Simulation summary

crystal; symmetry; system; theory; remark; result; expt.
aluminum arsenide; -; +0.75% uniaxial strain along [111]; GFN1-xTB (tight binding); -; "strain energy per atom 0.339 meV/atom; tension-positive uniaxial stress 0.702 GPa"; -
CrVSc2C4; No. 59; -; PBE; -; largest atomic spin magnetic moment 0.000 μ_B; -
MnNb; No. 166; +4.5% shear strain between [1-100] and [0001]; PET-MAD-S 1.6 (machine-learned potential); -; "strain energy per atom 3.593 meV/atom; tangential stress 1.532 GPa"; -
NaInW2O8; P2; -; PBEsol0; doubtful: it includes the strain energy of another functional's geometry; E − E(P2/c order, 0% unlike pairs) 7.516 meV/atom; -
Mo2TaN3; No. 164; -1.5% biaxial strain in the (10-10) plane; PET-OMat-S (machine-learned potential); -; volume per atom 10.2 Å³ per atom; -
NiCsP3O9; No. 146; -; MACE-MPA-0 (machine-learned potential); -; "VRH shear modulus G 30.21 GPa; polycrystalline Young's modulus (Hill) 74.02 GPa; second-order elastic constant C11 79.32 GPa; second-order elastic constant C12 32.89 GPa; second-order elastic constant C13 19.73 GPa; second-order elastic constant C33 100.6 GPa"; -
Sn2AlLiO6; No. 146; -; HSE06@PBE; -; theoretical VBM–CBM gap 4.21 eV; -
MoLa2SbSe2; No. 115; -; MACE-MPA-0 (machine-learned potential); without LO-TO splitting; highest optical phonon frequency at Γ 151 cm^-1; -
Re2WMoTe8; Pm; at 3 GPa; PBE+D3(BJ); -; near-Fermi-level density of states (DOS, window half-width ≈ 0.4 eV) 0.410 states/eV per atom; -
CsCl-type cesium fluoride; -; -; MACE-MPA-0 (machine-learned potential); -; volume per atom 25.2 Å³ per atom; CsF (Fm-3m): volume = 27.11 Å³/atom (diffraction)
TiV3O8; Immm; -; HSE06; -; net magnetization 0.25 μ_B/atom; -
ordered In0.5Ga0.25Al0.25Sb; No. 25; +1.5% uniaxial strain along [010]; PET-MAD-S 1.6 (machine-learned potential); -; volume per atom 32.2 Å³ per atom; -
RuPdGeSi; P21; -; r2SCAN+rVV10; -; near-Fermi-level density of states (DOS, window half-width ≈ 0.2 eV) 0.130 states/eV per atom; -
Bi2Ta3Sc3; No. 38; at 2 GPa; PBE; -; "unit-cell parameter a 5.012 angstrom; b-axis lattice constant 6.193 angstrom; unit cell dimension c 10.78 angstrom; calculated density 10.88 g cm⁻³; average nearest-neighbor distance ⟨dNN⟩ 2.940 angstrom; mean distance between the Ta site and its first-shell neighbors 3.015 angstrom"; -
PtZrS4; No. 10; +1.5% biaxial strain in the (100) plane; vdW-DF2; -; hole conductivity effective mass (directional harmonic mean) 0.705 m_0; -
zinc blende aluminum phosphide; -; +2% biaxial strain in the (001) plane; PBE+D3; -; "average ε∞ 8.170; isotropically averaged refractive index n(λ → ∞) 2.858; double refraction (ne − no) -0.037"; "unstrained AlP (F-43m): refractive index = 3.03 (near the band-gap wavelength); unstrained AlP (zincblende, F-43m): electronic permittivity = 7.6 (300 K)"
Zn3V; No. 221; -; WC; -; "near-Fermi-level density of states (DOS, window half-width ≈ 0.2 eV) 0.454 states/eV per atom; ⟨vF⟩ 3.837 10⁵ m/s"; -
titanium dioxide; No. 62; -; PBEsol; -; "unit-cell parameter a 5.914 angstrom; b-axis lattice constant 3.720 angstrom; unit cell dimension c 9.028 angstrom; calculated density 2.671 g cm⁻³; average nearest-neighbor distance ⟨dNN⟩ 1.825 angstrom; minimum nearest-neighbour distance for Ti 1.771 angstrom"; TiO2 (phase not stated): density = 4.26 g/cm³ (theoretical density)
VNb4S8; No. 194; -; HSEsol; -; theoretical VBM–CBM gap 0.00 eV; -
Ta2Zr; No. 139; +3% uniaxial strain along [001], other dimensions held; EAM (force field); -; minimum optical phonon frequency ω_min at the Γ point (imaginary modes negative) 116.3 cm^-1; -
rock salt scandium nitride; -; -; PET-MAD-S 1.6 (machine-learned potential); -; volume per atom 11.2 Å³ per atom; volume = 11.46 Å³/atom (diffraction)
PbHfZn2O6; No. 146; -; PBE; -; "calculated density 8.254 g cm⁻³; average nearest-neighbor distance ⟨dNN⟩ 2.038 angstrom; unit-cell parameter a 5.414 angstrom; unit cell dimension c 14.56 angstrom; average nearest-neighbor distance at the 6-coordinate Pb site 2.201 angstrom"; -
NbTiSr2O6; No. 123; +0.8% biaxial strain in the (100) plane; r2SCAN; -; "unit cell dimension c 4.021 angstrom; calculated density 5.374 g cm⁻³; average nearest-neighbor distance ⟨dNN⟩ 2.152 angstrom; shortest center-to-vertex distance in the Ti coordination polyhedron 1.983 angstrom; d_max from Ti to its first coordination shell 2.011 angstrom; (100) out-of-plane strain -0.576 %"; -
KNbO2S; P4mm; -; HSE06@PBE; -; theoretical VBM–CBM gap 3.10 eV; -